Calculated properties

With DFT (LDA), we obtain for Ge2SiC (space group P-6m2) (at 1 GPa) a cell volume per atom of 19.2 A^3/atom.

With revPBE, we obtain for MoO$_5$Zr (space group Pm) (+0.5% biaxial strain in the (010) plane) a cell volume per atom of 14.4 A^3/atom.

Calculations on Ga$_2$GeMgN$_4$ (space group I$\bar{4}$) (+1.5% biaxial strain in the (001) plane) with DFT-PBE yield a strain energy per atom of 3.322 meV per atom and an average in-plane stress (σ$_{xx}$ + σ$_{yy}$)/2 (tensile > 0) of 2.951 GPa.

With optB88-vdW, we obtain for HfTe2 (space group P-3m1) a D(E) averaged from about 0.2 eV below to about 0.2 eV above E$_F$ of 0.229 states/eV per atom and an average band velocity magnitude at E$_F$ of 4.070 10⁵ m/s.

With PET-OMat-S (machine-learned potential), we obtain for PbSi$_5$ (space group P3m1) a lowest optical-branch frequency at the BZ center (negative for an imaginary mode) of 47.76 cm-1.

Calculations on a sheet of InS (+1.6% uniaxial strain in its plane, at right angles to a shortest lattice vector) with r2SCAN+D4 yield an electron effective mass of 0.25 m_0.

With revPBE, we obtain for C$_7$GeSi$_6$ (space group R3m) a calculated lowest direct bandgap of 2.912 eV.

Calculations on SiO2 (space group Pna21) with AM05 yield a calculated lowest direct bandgap of 6.100 eV. When SiO2 (P42/mnm) is measured, the optical gap is 8.75 eV (single crystal, 290 K, optical absorption threshold).

With DFT (LDA), we obtain for SnPbSeTe (space group P21/m) (+1.2% biaxial strain in the (100) plane) a cell volume per atom of 29.1 A^3/atom.

Calculations on a 2D sheet of GeS (+0.75% biaxial strain in its plane) with HSE06@PBE yield an electron affinity (EA) of 3.07 eV.

Calculations on a 2D sheet of GeTe (+0.5% biaxial strain in its plane) with DFT-PBEsol yield a VBM depth below vacuum of 4.13 eV.

Calculations on Mg$_5$S$_4$Se (space group R3m) with MACE-MPA-0 (machine-learned potential) (remark: without LO-TO splitting) yield a highest Γ-point phonon frequency of 400 cm-1.